r2SCAN+rVV10 run on NaLiAgTaS4 [I222] finished: V/N = 21.0 A^3/atom
r²SCAN run on B2 LuIr [Pm-3m], (111) surface finished: γ_surf = 2.03 J/m^2
r²SCAN run on nisbite (NiSb2) finished: magnetic moment per atom = 0.00 μB/atom
r²SCAN run on Ga2Hf5N6 [R-3m] finished: crystal density = 10.82 g/cm³, cohesive energy (E_coh) = 6.60 eV/atom, density of states at the Fermi energy = 0.193 per eV per atom
r2SCAN+rVV10 run on CaNiN [P42/mmc] finished: V/N = 14.4 A^3/atom; vs expt.: volume = 14.98 Å³/atom (diffraction)
r²SCAN run on NdMg5Ni [Cmcm], interstitial H (remark: 4f moments left out) finished: interstitial hydrogen binding energy = 0.45 eV, ΔV_rel(H_i) = 2.0 Å^3, net cell magnetic moment change ΔM for one added H atom = 0.00 μB
VASP (PBEsol) run on SnS doped to 10^18.4 cm⁻³ with sodium and grown at 350 °C with the anion chemical potential a fraction 1 of the way from the anion-poor to the anion-rich limit (remark: an upper limit) finished: log10 of the compensating charge density in e/cm³ = 12
r²SCAN run on Ni3Ga4 [Ia-3d] finished: formation energy per atom = -0.41 eV/atom